{"formula": "SmIrBi", "sg": "#189", "xc": "DFT (r2SCAN)", "average volume per atom [Å³ per atom]": 23}
{"formula": "LiMo3Se3", "sg": "#176", "xc": "DFT (r2SCAN)", "average volume per atom [Å³ per atom]": 20}
{"formula": "Ni2CrO5", "sg": "#141", "xc": "r2SCAN+U", "average volume per atom [Å³ per atom]": 12}
{"formula": "GaTeBr", "sg": "#58", "xc": "r2SCAN+rVV10", "average volume per atom [Å³ per atom]": 31}
{"formula": "Y2Pd2Pb", "sg": "P4/mbm", "xc": "DFT (PBEsol)", "average volume per atom [Å³ per atom]": 22, "measured": "volume = 21.95 Å³/atom (diffraction)"}
{"formula": "K3NiSiO5", "sg": "#7", "xc": "DFT (r2SCAN)", "average volume per atom [Å³ per atom]": 17}
{"formula": "LiLuSiSe4", "sg": "#31", "xc": "r2SCAN+rVV10", "average volume per atom [Å³ per atom]": 25}
{"formula": "CsBiScF7", "sg": "#63", "xc": "hybrid DFT (HSE06)", "average volume per atom [Å³ per atom]": 17}
{"formula": "(H3O)Cl·H2O", "sg": "#6", "xc": "optB86b-vdW", "average volume per atom [Å³ per atom]": 11, "measured": "H5ClO2 (P21/c): volume = 9.90 Å³/atom (diffraction)"}
{"formula": "TaMnNi2", "sg": "I-4m2", "xc": "DFT (r2SCAN)", "average volume per atom [Å³ per atom]": 13}
{"formula": "UNCl", "sg": "#166", "xc": "r2SCAN+rVV10", "average volume per atom [Å³ per atom]": 20, "measured": "UNCl (P4/nmm): volume = 17.97 Å³/atom (diffraction)"}
{"formula": "Fe2CrVO6", "sg": "#146", "xc": "DFT (r2SCAN)", "average volume per atom [Å³ per atom]": 10}
{"formula": "TiCoSi", "sg": "#62", "case": "spin polarization neglected", "xc": "DFT (r2SCAN)", "average volume per atom [Å³ per atom]": 13}
{"formula": "ZnGeAs2", "sg": "Pm", "xc": "rev-vdW-DF2", "average volume per atom [Å³ per atom]": 23, "measured": "ZnGeAs2 (I-42d): volume = 22.40 Å³/atom (diffraction)"}
{"formula": "Ti2NiAs", "sg": "Pmn21", "xc": "DFT (PBE)", "average volume per atom [Å³ per atom]": 15}
{"formula": "U2Pd2Sn", "sg": "#127", "xc": "DFT (r2SCAN)", "average volume per atom [Å³ per atom]": 23}